| crystal | symmetry | case | functional | remark | result | observed |
|---|---|---|---|---|---|---|
| argentic oxide (AgO) | No. 131 | - | r2SCAN meta-GGA | - | lowest q = 0 optical phonon frequency ν_opt (minus sign if imaginary) 115.5 cm⁻¹; phonon resistivity ρ_ph perpendicular to c at T = 300 K 134.7 μΩ-cm; c-axis ρ_e-ph at 300 K 74.77 μΩ-cm; electron-phonon interaction constant lambda 0.994; electron mean free path at 300 K 1.763 nm | - |
| HfZrP2S2 | Imm2 | on the lattice of HfZrAs2S2 | DFT (PBEsol) | without LO-TO splitting | highest optical phonon frequency at Γ 333 cm⁻¹ | - |
| GaAlPSb | P3m1 | - | r2SCAN meta-GGA | - | computed smallest valence-to-conduction band gap at the same k-point 0.693 eV | - |
| Cs₂Te₅ | No. 12 | at the lattice parameters of Rb₂Te₅ | DFT (PBEsol) | - | lowest q = 0 optical phonon frequency ν_opt (minus sign if imaginary) 43.07 cm⁻¹ | - |
| AlGaS₃ | No. 9 | uniaxially strained by +1.5% along [001], zero transverse strain | HSE06 hybrid DFT | - | computed smallest valence-to-conduction band gap at the same k-point 3.301 eV | - |
| In₂PAs | No. 11 | - | PET-OMAD-S (machine-learned potential) | - | atomic volume 27.0 Å³/atom | - |
| Ga₂In₂S₅Se | No. 5 | - | r2SCAN meta-GGA | - | atomic volume 20.8 Å³/atom | - |
| AlKSe₂ | No. 5 | - | vdW-DF3-opt2 | - | directionally averaged hole effective mass (harmonic mean) 1.694 mₑ | - |
| Al₃P₂As | No. 44 | +1.5% (100) biaxial strain | mBEEF | - | strain energy per atom 5.316 meV atom⁻¹; ⟨σ_∥⟩ (tension positive) 2.689 GPa | - |
| AlKSbH | No. 160 | - | PET-OMat-S (machine-learned potential) | without LO-TO splitting | highest optical phonon frequency at Γ 1552 cm⁻¹ | - |
| Rb2CuAgZn2Se4 | C2/m | -0.8% uniaxial strain along [100] | DD-r²SCANH | - | computed smallest valence-to-conduction band gap at the same k-point 3.380 eV | - |
| Zn₂AuMg₃ | No. 123 | - | WC | - | bulk resistivity × MFP, c direction 10.14 10⁻¹⁶ Ω m² | - |
| ullmannite-type IrSbS | - | - | r2SCAN meta-GGA | - | lowest q = 0 optical phonon frequency ν_opt (minus sign if imaginary) 109.6 cm⁻¹; ε_∞ (isotropic average) 14.54; long-wavelength refractive index n_∞ averaged over polarisation directions 3.814; extraordinary minus ordinary refractive index 0.000 | - |
| PdSrH₆ | No. 166 | uniaxially strained by -2.25% along [0001], zero transverse strain | r2SCAN meta-GGA | without LO-TO splitting | highest optical phonon frequency at Γ 2041 cm⁻¹ | - |
| Zn₂Ru₂Nb₃Hf | No. 107 | - | PET-OMAD-S (machine-learned potential) | - | polycrystalline shear modulus in the Voigt-Reuss-Hill approximation 46.48 GPa; polycrystalline Young's modulus (Hill) 127.0 GPa; maximum phonon frequency at Γ (simulation cell) 215.2 cm⁻¹; Poisson's ratio (Hill) 0.367; longitudinal acoustic velocity (polycrystalline average) 4.644 km s⁻¹; polycrystalline transverse sound velocity 2.130 km s⁻¹ | - |
| Au3Sn6BiSb2 | C2/m | - | optB86b-vdW | - | density of states within about 0.4 eV of the Fermi energy 0.477 states/eV per atom | - |
| Cu₂BeSiSe₄ | No. 121 | - | PET-OMAD-S (machine-learned potential) | - | atomic volume 19.3 Å³/atom | - |
| MgCd₂Se₂Te | No. 71 | - | DFT (PBEsol) | - | lowest q = 0 optical phonon frequency ν_opt (minus sign if imaginary) 35.34 cm⁻¹ | - |
| Ba2IrAgC | P4/mmm | - | DFT (PBEsol) | - | ρλ perpendicular to the c-axis 37.46 10⁻¹⁶ Ω m²; bulk resistivity × MFP, c direction 9.000 10⁻¹⁶ Ω m²; Poisson's ratio (Hill) 0.311 | - |
| double perovskite AlLiK₂H₆ | - | 1.5 GPa | DFT (PBEsol) | - | low-frequency dielectric constant 8.1 | - |
| Al₂GaAuCa | No. 107 | - | r2SCAN meta-GGA | - | density of states within about 0.2 eV of the Fermi energy 0.302 states/eV per atom; directionally averaged bare plasma frequency 5.483 eV; Drude plasma frequency for light polarized in the basal plane 5.428 eV; Drude ħω_p (c-axis component) 5.590 eV; direction-averaged ρλ 14.80 10⁻¹⁶ Ω m²; ρλ perpendicular to the c-axis 15.10 10⁻¹⁶ Ω m² | - |
| GeC₂N₄ | No. 224 | at the lattice parameters of SiC₂N₄ | HSE06 hybrid DFT | - | computed bandgap energy 5.64 eV | - |
| Sc₃Na₂RbS₆ | No. 8 | - | HSE06 hybrid DFT | - | computed smallest valence-to-conduction band gap at the same k-point 3.384 eV | - |
| Al4As3Sb | Amm2 | - | r2SCAN meta-GGA | - | directionally averaged hole effective mass (harmonic mean) 0.252 mₑ | - |
| CsSiS₃ | No. 2 | - | DFT (PBEsol) | - | atomic volume 27.4 Å³/atom | - |
| NaScSSe | No. 160 | - | LAK | doubtful: it includes the strain energy of another functional's geometry | E_form -1.81 eV/atom | - |
| AuTa | No. 11 | at the lattice parameters of VAu | r2SCAN meta-GGA | doubtful | density of states within about 0.2 eV of the Fermi energy 0.650 states/eV per atom | - |
| zinc-blende boron monophosphide | - | - | r2SCAN meta-GGA | - | atomic volume 11.6 Å³/atom | volume = 11.77 Å³/atom (diffraction) |
| ScGaZnO4 | R3m | - | DFT-LDA | - | atomic volume 11.0 Å³/atom | - |
| rock-salt cadmium monoxide | - | uniaxial strain ε = -0.8% along [001] | r2SCAN meta-GGA | - | strain energy per atom 0.384 meV atom⁻¹; uniaxial stress (+ tensile, − compressive) -1.196 GPa; density of states within about 0.2 eV of the Fermi energy 0.044 states/eV per atom | - |
| AlBiSe | P21/m | - | HSE06+D3(BJ) | - | lowest q = 0 optical phonon frequency ν_opt (minus sign if imaginary) 50.94 cm⁻¹ | - |
| PdCsO₆Br | No. 149 | - | HSE06 hybrid DFT | without LO-TO splitting | highest optical phonon frequency at Γ 695 cm⁻¹ | - |